Simulation summary

Sn3Ge7Si2 in Cm, As substituting for Ge (site 3 of 7), 1 in 21 by DFT (PBEsol) → density of states within about 0.4 eV of the Fermi energy 0.170 states/eV per atom
(11-20) rhombohedral LuCuO2 surface in No. 166, d_slab = 6.8 Å by MS1 → EA 2.0 eV
(101) tetragonal Sc5Zn4Al surface in No. 123, d_slab = 6.5 Å by r2SCAN+rVV10 → specific surface energy 1.8 J/m^2
Sc3Pt2 in P-3m1, (10-10) surface, 15.7 Å film by DFT (PBEsol) → work function φ 3.8 eV
Fr2PtH2 in I4/mmm by hybrid DFT (HSE06) (remark: doubtful: it includes the strain energy of another functional's geometry) → heat of formation -0.3 eV atom⁻¹
monoclinic Cd5HgS3Te2Se in No. 8 by optPBE-vdW (remark: doubtful: it includes the strain energy of another functional's geometry) → alloy formation enthalpy from the Cm parent compounds Cd5HgS3Te3 and Cd5HgS3Se3 -4.299 meV atom⁻¹
Cs2TlCl5 in I4mm by DFT (r2SCAN) → mean atomic volume 37 Å³/atom [lab value: Cs2TlCl5 (Pnma): volume 32.49 Å³/atom (diffraction)]
Cd4Te2SSe in Cm by r2SCANh → calculated band-gap energy 1.4 eV
KV2Br6 in P-31m by DFT (LDA) → density of states within about 0.4 eV of the Fermi energy 0.711 states/eV per atom, spin polarisation in the vicinity of the Fermi level 100 %, maximum local spin moment 2.375 μB
monoclinic Sn2HfF8 in No. 12, free-standing 2D crystal, 2-layer by HISS (remark: doubtful) → hole effective mass (harmonic mean over directions) 2.188 m_e
PtCu2Al in F-43m, (110) surface, 6.3 Å film by DFT (r2SCAN) → specific surface energy 1.6 J/m^2
PtSTe in P21/m, (001) surface, 13.4 Å film by hybrid DFT (HSE06) (remark: doubtful: it includes the strain energy of another functional's geometry) → specific surface energy 0.9 J/m^2
monoclinic Ru2NiCuAl4 in No. 8, Fe_Ni center, 1 in every 4 substituted by DFT (r2SCAN) → density of states within about 0.4 eV of the Fermi energy 0.362 states/eV per atom
tetragonal Fe4Pt5Pd in No. 123, Ni_Fe center (site 2 of 2), doped with 25% nickel by PBEsol+DMFT → largest long-lived d-shell local moment in the paramagnetic state 2.697 μB, max. instantaneous d moment 2.897 μB
(100) orthorhombic TaNbWSi6 surface in No. 42, d_slab = 6.9 Å by r2SCAN+D3(BJ)-ATM+SOC → density of states within about 0.2 eV of the Fermi energy 0.556 states/eV per atom
Fe3Co2Pd in P4/mmm, (101) surface, 10.4 Å film by optB88-vdW → calculated band-gap energy 0.0 eV
inverse perovskite Sc3InN, Pb_In center, 1 in every 7 substituted by hybrid DFT (HSE06) (remark: doubtful: it includes the strain energy of another functional's geometry) → substitution energy E_sub 0.4 eV
monoclinic InGa2AlAs4 in No. 12 by DFT (r2SCAN) → lattice constant a 14.31 Å, cell parameter along the b axis 3.803 Å, c-axis lattice parameter 6.601 Å
monoclinic K4H2ClBr in No. 10, V_H^× center (site 2 of 2), supercell size: 32 atoms by DFT (LDA) → total spin magnetic moment of the cell 1 μB, maximum local spin moment 0.185 μB
Mg2HgSe3 in Cc, Ag substituting for Hg, 1 in 6 by DFT (r2SCAN) → lattice constant a 7.364 Å, cell parameter along the b axis 12.76 Å, c-axis lattice parameter 7.376 Å, mean dopant–neighbour distance over the 4 closest atoms 2.636 Å, ΔV_atom/V_atom -0.476 %
trigonal Hf2TiSe6 in No. 162, free-standing 2D crystal, 4-layer by HSE06+D3 (remark: doubtful: the result may have an error that comes from the set-up or the analysis) → valence band maximum below the vacuum level 5.8 eV
(100) monoclinic Sn5Se5S surface in No. 12, d_slab = 12.2 Å by hybrid DFT (HSE06) (remark: doubtful: it includes the strain energy of another functional's geometry) → specific surface energy 0.4 J/m^2
FrZnAs in P63/mmc, neutral Zn vacancy, 24-atom cell, from the pure elements by r2SCAN+D3(BJ)-ATM (remark: doubtful) → energy of formation 2.0 eV
rhombohedral YLu2ScO6 in No. 146 by hybrid DFT (HSE06) → calculated largest eigenvalue gap in the neighborhood of the Fermi level 6.196 eV, calculated HOMO-LUMO gap 6.196 eV
monoclinic WMo2Al8 in No. 12, Hg_Al center (next to 8 Al, 3 Mo and 1 W), 1 in every 24 substituted by hybrid DFT (HSE06) → substitution energy E_sub 2.1 eV
CsCl-type cobalt monosilicide, Ti_Co center, doped with 12.5% titanium by DFT (PBEsol) → density of states within about 0.4 eV of the Fermi energy 0.773 states/eV per atom, spin polarisation in the vicinity of the Fermi level -10.55 %, total spin magnetic moment of the cell 1.681 μB, maximum local spin moment 0.248 μB
(100) tetragonal BaSrRu2O6 surface in No. 121, d_slab = 11.1 Å by DFT (r2SCAN) → net magnetization 0.4 Bohr magnetons per atom
monoclinic KLiZnTe2 in No. 12 by DFT (PBEsol) → calculated band-gap energy 1.4 eV
monoclinic Ba2EuCu6Al3 in No. 12 by HISS (remark: doubtful) → density of states within about 0.4 eV of the Fermi energy 0.411 states/eV per atom
orthorhombic SrCaMgPAs in No. 36, Si_P center, 1 in every 6 substituted by PBEsol+SOC (remark: doubtful: the moment doesn't fit the electron count, so bands are partly filled on this k-mesh) → total spin magnetic moment of the cell 0.815 μB, maximum local spin moment 0.124 μB, maximum absolute local orbital moment 0.005 μB
orthorhombic SiP2 in Pnma by HSE06+D3(BJ) → calculated band-gap energy 2.0 eV [lab value: optical gap 2.06 eV (5.5 K, A-exciton photoluminescence)]
hexagonal Y3MnAl3Ge2 in No. 189 by DFT (PBEsol) (remark: not the ground state) → C13 65.86 GPa, C33 175.5 GPa, C44 96.18 GPa, maximum local spin moment 1.972 μB, Hill-averaged Poisson ratio 0.200, polycrystalline longitudinal elastic wave velocity vl 5.946 km/s